Q: What does DFT-HSE06 give for AgNbS2 in R3m?
A: The computed least direct gap is 1.41 eV and the computed band gap with spin-orbit coupling is 0.32 eV.

Q: What does DFT-HSE06 give for InGaS2 in Pmn21?
A: The computed band gap is 2.45 eV.

Task: estimate the Boltzmann equation in PET-MAD, on a structure that the potential relaxed and DFT didn't result for Cs8Sb4Sn in Fd-3m (temperature: 300).
Answer: mean lattice thermal conductivity at 300 K by the Boltzmann equation in a learned potential 0.38 W/(m K), lattice thermal conductivity in its best direction at 300 K by the Boltzmann equation in a learned potential 0.38 W/(m K), lattice thermal conductivity in its worst direction at 300 K by the Boltzmann equation in a learned potential 0.38 W/(m K), ratio of the best direction's lattice thermal conductivity to the worst's at 300 K by the Boltzmann equation in a learned potential 1.00, mean lattice thermal conductivity with one isotope of each element at 300 K by the Boltzmann equation in a learned potential 0.38 W/(m K) and mean width of the phonons, as a share of their frequency, at 300 K by the Boltzmann equation in a learned potential 4.40 %

Q: What does r2SCAN+U give for GeLaMnO5 in Pbam?
A: The largest atomic moment is 3.30 μB, the magnetisation is 0.00 T and the lead of parallel spins over the best other order is -51.2 meV per magnetic atom.

Task: estimate the r2SCAN+rVV10 result for the (0 0 1) surface plane of neodymium oxide chloride in P4/nmm.
Answer: surface energy 0.41 J/m²

Q: What does r2SCAN+rVV10 give for the (111) surface of β-NaVO3 in Pnma?
A: The surface energy is 0.62 J/m².

Task: estimate the r2SCAN+rVV10 result for the (1 1 0) surface plane of GeSi9Ta2W3 in I4mm.
Answer: surface energy 2.59 J/m²

In the lab, YS2 (phase not stated) shows a density of 4.35 g/cm³ (x-ray).
Task: estimate the DFT-r2SCAN result for yttrium disulfide in C2/m.
Answer: density 3.69 g/cm³, energy above competing phases 3 meV/atom and cohesive energy 5.34 eV/atom

Q: What does DFT-r2SCAN give for Sr4PdPt4Cd in C2/m?
A: The volume is 23.9 Å³ per atom.

Task: estimate the DFT-r2SCAN result for the (1 2 1) surface plane of Au2MgO4 in I4_1/a.
Answer: surface energy 1.31 J/m²

Q: What does r2SCAN+rVV10 give for AsCdGaS in I2_12_12_1?
A: The net moment is 0.00 μB per atom.

Q: What does r2SCAN+rVV10 give for the (01-12) surface plane of Sb3Te2 in R-3m (remark: perhaps lowered by a distortion)?
A: The surface energy is 0.41 J/m².

Task: estimate the DFT-HSE06 result for Si7Se12S2 in C2.
Answer: computed band gap 3.61 eV

Task: estimate the phonons alone in r2SCAN, at 300 K result for Co2LuSi2 in P4/nmm.
Answer: mean free path of electrons at 300 K in r2SCAN 2.7 nm

Q: What does HSEsol give for AlAsGe2Si2 in P3m1?
A: The volume is 21.5 Å³ per atom.

Experimentally, LaB3O6 (C2/c) has a volume of 10.60 Å³/atom (diffraction).
Q: What does DFT-HSE06 give for LaB3O6 in Cc?
A: The volume is 8.7 Å³ per atom.